Calculated properties

SrCaCd2Sn2 in P3m1 | GGA-PBEsol | average volume per atom 26.8 A^3/atom
CdZn3Mg2Se4Te2 in P1 | MACE-MPA-0+D3(BJ) (machine-learned potential) | average volume per atom 26.7 A^3/atom
PbSrSe2 in P4/mmm | r²SCAN | average volume per atom 30.1 A^3/atom
A15 IrMo3, at a pressure of 2.5 GPa | HSE | average volume per atom 15.0 A^3/atom
AlBP2 in P3m1, +1.5% uniaxial strain along [1-100] | PET-OMAD-S (machine-learned potential) | average volume per atom 15.8 A^3/atom
aluminium (Al) in P6/mmm | DFT-LDA | average volume per atom 16.4 A^3/atom [experimental value: Al (Fm-3m): volume = 16.60 Å³/atom (diffraction)]
NbK3S4 in I-43m | PET-OMAD-S (machine-learned potential) | average volume per atom 28.2 A^3/atom
In3PtLa in I4mm | HSE | average volume per atom 24.9 A^3/atom
TaFeSe3 in P21/m | rVV10 (remark: not the ground state) | average volume per atom 21.5 A^3/atom
TiPtPd2 in P4/mmm | GGA-PBEsol | average volume per atom 14.6 A^3/atom
Ta6CN2 in P312 | GGA-PBEsol | average volume per atom 13.2 A^3/atom
TlAgS in P4/nmm | DFT-LDA | average volume per atom 21.4 A^3/atom
Al5AsSb4 in R3m, at a pressure of 2 GPa | GGA-PBEsol | average volume per atom 27.1 A^3/atom
AlWTa2 in Fm-3m | MS2 | average volume per atom 16.5 A^3/atom
PbGe8Si3 in P3m1 | PET-OMAD-S (machine-learned potential) | average volume per atom 23.3 A^3/atom
BaCa3Ge8 in R32, -3% uniaxial strain along [0001] | PET-MAD-S 1.6 (machine-learned potential) | average volume per atom 24.5 A^3/atom